Computed values

Crystal & Theory & Computed min. direct gap [eV] & experiment \\
\hline
ilmenite-type magnesium metagermanate & PBE+U & 3.383 & MgGeO3 (Pbca): optical gap = 5.68 eV (polycrystal, 295 K, diffuse reflectance) \\